Calculated properties

crystal, symmetry, case, functional, remark, calculated band gap [eV], experiment
Ag15P4S16Cl3, #220, "+3% (110) biaxial strain, out-of-plane dimension fixed", DFT-PBEsol, -, 1.06, -
chalcopyrite copper aluminum sulfide, -, sheared by +2.25% between the [100] and [001] axes, DFT-HSE06, -, 3.18, "unstrained CuAlS2 (I-42d): band gap 3.49 eV (300 K, optical)"
Hf5ZrRh4, P4/mmm, -, r2SCAN-L, -, 0.00, -
Mg2Cd2ZnSe5, Imm2, -, DFT-r2SCAN, -, 1.90, -
TiMo5NiPt, Pmm2, -, DFT-r2SCAN, -, 0.00, -
vanadium manganese silicide VMn2Si, #123, "+3% (001) biaxial strain, out-of-plane dimension fixed", DFT-r2SCAN, doubtful, 0.00, -
La3Ru2Ga3 intermetallic, #12, -, DFT-HSE06, -, 0.00, -
C8H26Al2N4, #2, at p = 4.5 GPa, HSE06+D3, -, 5.19, -
B20 cobalt monogermanide, -, -0.75% isotropic strain within the (111) plane, DFT-HSE06, -, 0.00, "unstrained CoGe (P213): band gap 0 eV (metallic, no gap)"
Cs3SF, #221, -, DSH, -, 3.93, -
K2AgAuCl5F, #42, -, DFT-HSE06, -, 1.74, -
HfPtS3Te, #156, +1.5% [0001] uniaxial strain, DFT-HSE06, -, 0.77, -